When Bi12GeO20 (I23) is measured, the volume is 15.82 Å³/atom (diffraction). PBE+D3 predicts that Bi12GeO20 in I23 has an average volume per atom of 16.0 Å³ per atom.
In the lab, Nb3Sn (Pm-3n) shows a Debye temperature of 233.7 K (A15, partly tetragonal below about 40 K, 0 K, calorimetric, relaxation calorimetry). optB88-vdW gives A15 Nb3Sn a longitudinal sound speed c_l of 4.81 km/s, a v_T of 1.78 km/s and a Debye characteristic temperature of 225 K.
BLYP gives PRe2 in Pnma a G (polycrystalline average) of 152 GPa, an aggregate Young's modulus of 378 GPa, an isotropic Poisson's ratio of 0.247, a single-crystal elastic constant C11 of 535 GPa, a single-crystal elastic constant C12 of 176 GPa and a single-crystal elastic constant C13 of 154 GPa.
As measured, Nd10OSe14 (I41/acd) has a volume of 25.10 Å³/atom (293 K, diffraction). optB86b-vdW predicts that Nd10OSe14 in I41/acd has an average volume per atom of 25.3 Å³ per atom.
As measured, K2Se6Sn2Zn (P4/ncc) has a = 8.151, c = 19.57 Å (293 K, diffraction). PBE0 gives K2Se6Sn2Zn in P4/ncc a lattice constant a of 8.388 Å and a unit cell dimension c of 19.731 Å.
Measurements on Na2S6Sn2Zn (Fdd2) find a volume of 25.28 Å³/atom (293 K, diffraction). r2SCAN predicts that Na2S6Sn2Zn in Fdd2 has an average volume per atom of 25.8 Å³ per atom.
Experiment gives In2Te3 (sphalerite, high-temperature, F-43m) a band gap of 1.0 eV (298 K, approximate). r2SCAN+rVV10, corrected for spin-orbit coupling gives In2Te3 in Imm2 a calculated band gap of 0.53 eV.
Experiment gives Ag2Mo2O7 (P-1) a volume of 13.36 Å³/atom (diffraction). PBE predicts that triclinic Ag2Mo2O7 (remark: it relaxed far from the starting structure) has an average volume per atom of 14.6 Å³ per atom.
Experiment gives MgAl2O4 (Fd-3m) a C44 of 154.8 GPa (spinel, single crystal, 298 K, adiabatic, synthetic crystal, ultrasonic pulse-echo-overlap). HSEsol gives MgAl2O4 spinel in Fd-3m a single-crystal elastic constant C33 of 291 GPa, a single-crystal elastic constant C44 of 156 GPa and a single-crystal elastic constant C66 of 156 GPa.
PBE0 gives ZnCr2O4 in Fd-3m a calculated band gap of 5.37 eV.
Experimentally, O4RuSr2 (I4/mmm) has a = 3.869, c = 12.746 Å (295 K, diffraction). rev-vdW-DF2 gives K2NiF4-type O4RuSr2 a lattice constant a of 3.854 Å and a unit cell dimension c of 12.781 Å.
When Au (Fm-3m) is measured, the cohesive energy is 3.9 eV per atom (sublimation energy). r2SCAN predicts that Au in Fm-3m has a cohesive energy of 3.39 eV/atom.
LDA predicts that B2 HfRu in Pm-3m has a magnetic moment of 0.00 μ_B/atom.
When RbCl (Fm-3m) is measured, the band gap is 8.2 eV (NaCl type). HISS gives rock-salt RbCl in Fm-3m (on the r2SCAN+rVV10 structure) a calculated band gap of 7.02 eV.
Experimentally, CuF2 (P21/c) has a volume of 11.57 Å³/atom (diffraction). PBE0 gives monoclinic CuF2 in P21/c an average volume per atom of 11.8 Å³ per atom.
As measured, AgI (F-43m) has a band gap of 2.8 eV (zincblende). LDA gives zinc-blende AgI a calculated band gap of 1.06 eV.
When CsSmGeSe4 (P212121) is measured, the band gap is 2.2 eV (orthorhombic). HISS predicts that CsSmGeSe4 in P212121 (on the r2SCAN+rVV10 structure) (remark: 4f levels left out) has a calculated band gap of 2.91 eV.
When CaO3Sn (Pnma) is measured, the volume is 12.42 Å³/atom (diffraction). r2SCAN+D4 gives CaO3Sn in Pnma an average volume per atom of 12.3 Å³ per atom.
In the lab, NbRh3 (Pm-3m) shows a = 3.865 Å (L1_2). r2SCAN predicts that L12 NbRh3 has a lattice constant a of 3.868 Å.
In the lab, ScAg2 (I4/mmm) shows a = 3.519, c = 8.992 Å (MoSi2 type). optB88-vdW predicts that ScAg2 in I4/mmm has a lattice constant a of 3.555 Å and a unit cell dimension c of 8.901 Å.
RPBE predicts that K2FeGe3Se8 in P21 (remark: it relaxed far from the starting structure) has a Fe spin magnetic moment m_s of 3.22 Bohr magnetons.
In the lab, O4Sr2Ti (I4/mmm) shows a volume of 13.58 Å³/atom (diffraction). B3LYP predicts that K2NiF4-type O4Sr2Ti has an average volume per atom of 13.8 Å³ per atom.
Measurements on HgPt (P4/mmm) find a volume of 16.88 Å³/atom (diffraction). vdW-DF3-opt2 predicts that L10 HgPt has an average volume per atom of 17.6 Å³ per atom.
vdW-DF2 predicts that Ag2GeIn2Se6 in Cc has a ΔH_f of -0.36 eV/atom.